First-principles data

tetragonal Al₄P₃As (I-42m) was studied in PET-OMAD-S (machine-learned potential), where its elastic constant C44 equals 53.64 GPa, its Poisson's ratio (Hill) equals 0.278, its HV (empirical estimate) equals 6.165 GPa, its polycrystalline longitudinal sound velocity equals 6.989 km/s, its transverse sound velocity vt of the polycrystalline aggregate equals 3.873 km/s and its Debye temperature ΘD from the average sound velocity equals 465.4 K.
Within PET-OMat-S (machine-learned potential), tetragonal GaCo₆InN₂ (P4/mmm) is found to have a V/N of 10.9 Å³ per atom.
Within SevenNet-l3i5 (machine-learned potential), tetragonal MnCo₄Ni₃ (P-4m2) is found to have a bulk modulus K of 162 GPa.
monoclinic Hf₂Ru₅N₇ (C2/m) was studied in PBE, where its mean Ru-site bond distance (CN = 6) equals 2.159 angstrom.
hexagonal TaNb₂P₃ (P-6m2) was studied in PBE, where its V/N equals 16.1 Å³ per atom.
rhombohedral BiSb₃Te₆ (R3m) (under uniaxial strain of +2.4% in the [1-100] direction, other dimensions fixed) was studied in PBE+D3(BJ), where its strain-induced change in total energy equals 4.344 meV atom⁻¹ and its axial stress under uniaxial loading (tensile positive) equals 1.778 GPa.
Within PBE0, tetragonal Pb₂ScBiO₆ (P4/mmm) (at p = 6 GPa) is found to have a calculated smallest direct gap of 1.753 eV.
monoclinic Se (P2₁/c) ((001) plane strained biaxially by -1%) was studied in r2SCAN+D3(BJ), where its unit cell dimension a equals 9.195 angstrom, its lattice parameter b equals 8.043 angstrom, its lattice parameter c equals 13.03 angstrom, its crystallographic density Dx equals 4.358 g/cc, its average nearest-neighbor distance equals 2.337 angstrom and its shortest Se nearest-neighbour distance equals 2.334 angstrom. Experimentally, Se (P21/c) has a = 9.2, b = 8, c = 12.735 Å (single crystal, 150 K, single-crystal X-ray diffraction, on the paper's own axes). Experimentally, unstrained Se (β, P21/c) has a density of 4.8 g/cm³.
Cd4HgTe5 (Imm2) was studied in Stillinger-Weber (force field), where its V/N equals 33.9 Å³ per atom.
orthorhombic Sr₃SnZr₂O₉ (Cmmm) (at p = 12 GPa) was studied in HSE06@PBE, where its calculated E_gap equals 5.96 eV.
tetragonal Cs₂TiBrI₅ (I4mm) was studied in LDA, where its lowest zone-centre optic mode frequency (negative when imaginary) equals 17.74 1/cm.
orthorhombic W₄GeSi₇ (Amm2) (at p = 8 GPa) was studied in r²SCAN, where its N(E) within ~0.4 eV of EF equals 0.097 states/eV per atom.
NbTa2 (P-3m1) was studied in PBEsol (remark: without LO-TO splitting), where its ω_max(Γ) equals 171 1/cm.
tetragonal SrCaGa₂H₂F₈ (I4/mmm) ((100) plane strained biaxially by -1%) was studied in PBEsol (remark: doubtful), where its hole effective mass mh* harmonically averaged over directions equals 7.779 m0 and its strain-induced change in total energy equals 1.806 meV atom⁻¹.
Within PET-OMAD-S (machine-learned potential), rhombohedral Cd₂AsCl (R3m) is found to have a V/N of 29.0 Å³ per atom.
tetragonal CuNi₃ (I4/mmm) (at p = 6 GPa) was studied in BLYP, where its magnetic moment equals 0.37 μB per atom.
rhombohedral In₃GaN₂As₂ (R3m) was studied in r²SCAN, where its N(E) within ~0.4 eV of EF equals 0.116 states/eV per atom.
Within PET-OMat-S+D3(BJ) (machine-learned potential), hexagonal YScO₃ (P6₃/mmc) ((0001) plane strained biaxially by +3%) is found to have a V/N of 13.9 Å³ per atom.
Within PBEsol, tetragonal Hf₂N (P4₂/mnm) ((001) plane strained biaxially by +3.6%, remaining dimensions unchanged) is found to have a N(E) within ~0.2 eV of EF of 0.442 states/eV per atom, a strain-induced change in total energy of 54.87 meV atom⁻¹ and an average in-plane stress (tensile positive) of 14.83 GPa.
Within GFN1-xTB (tight binding), monoclinic Ge₃Si (C2/m) ((100) plane strained biaxially by -0.8%) is found to have a strain-induced change in total energy of 1.449 meV atom⁻¹ and an average in-plane stress (tensile positive) of -1.223 GPa.
monoclinic TiPt₃SSe₇ (Pm) ([010] axis strained uniaxially by +2.4%) was studied in LDA, where its N(E) within ~0.4 eV of EF equals 0.248 states/eV per atom.
monoclinic MgSn₅O₆ (Cm) was studied in r²SCAN (remark: doubtful), where its conduction-band effective mass equals 0.37 m0.
Within r²SCAN, rhombohedral ScInBi₂O₆ (R3) (+6.75% [0001]/[11-20] shear strain) is found to have a strain-induced change in total energy of 7.659 meV atom⁻¹ and a τ_shear of 2.587 GPa.
orthorhombic TiO₂ (Pnma) ((001) plane strained biaxially by -1.5%) was studied in GLLB-SC, where its calculated E_gap equals 5.54 eV. As measured, unstrained TiO2 (anatase, I41/amd) has a band gap of 3.2 eV.